Formula, Space group, Functional, Cell volume per atom [Å³ per atom], measured
LiRhCdSn, F-43m, r2SCAN+rVV10, 16.5, -
tetragonal TlGa8Al7As16, I-42m, HSE06, 23.3, -
Cs2MgBr2Cl2, I4/mmm, r2SCAN, 35.1, -
monoclinic HgCdSi2As4, Pc, r2SCAN, 24.1, -
Ag5PbF8, I-4, r2SCAN, 13.9, -
rhombohedral Li2CaHf2N4, R-3m, r2SCAN+rVV10, 11.2, -
monoclinic Os4ZnAl6Si, P2, r2SCAN, 13.6, -
tetragonal LaMo6O12, I4/m, HSE06, 11.1, -
monoclinic Sc2ZrTe4, P21/m, PBEsol, 26.7, -
Cu16B16PoS31, P2, r2SCANh, 14.3, -
Cs2LiCuMg2Te4, C222, r2SCAN+rVV10, 32.0, -
BaHg, Pm-3m, r2SCAN, 36.1, -
hexagonal YNi6Ga4, P-6m2, r2SCAN, 13.5, -
Lu2HfO4Se, R-3m, r2SCAN, 14.1, -
trigonal Sc2WO6, P312, r2SCAN+U, 11.7, -
orthorhombic LiFeVO4, Imma, r2SCAN+U, 10.0, -
triclinic Sc17Ti4Ta4C21, P-1, r2SCAN, 13.3, -
hexagonal AlB3C3, P6322, r2SCAN, 8.8, -
tetragonal La2MgPd2, P4/mbm, r2SCAN+rVV10, 24.7, -
cubic Ag3Sn5P6, I-43m, r2SCAN, 23.3, -
triclinic Ba3Nb32VO56, P1, r2SCAN, 12.5, -
tetragonal CsSc4GeO2Te2, P4/mmm, r2SCAN, 23.5, -
tetragonal ZrNi4Sb2, P42/mnm, LDA, 14.6, -
hexagonal Ti5In2B8, P-6m2, r2SCAN, 11.0, -
trigonal Ni23RuO24, P-3m1, r2SCAN+U, 9.2, -
Sr3GeO, R-3, r2SCAN+rVV10, 28.2, Sr3GeO (Pnma): volume = 25.73 Å³/atom (diffraction)
orthorhombic Ac2SnO, Cmcm, r2SCAN, 30.9, -
monoclinic InNb3O8, P21/m, r2SCAN, 15.8, -
orthorhombic MnFe4Co2Al, Pmma, r2SCAN, 11.9, -
orthorhombic K4IrAgSn9, Fmm2, r2SCAN+rVV10, 34.6, -
Ca8PbSn3O16, P2/m, r2SCAN, 13.2, -
ThRh, Cmcm, r2SCAN, 23.2, -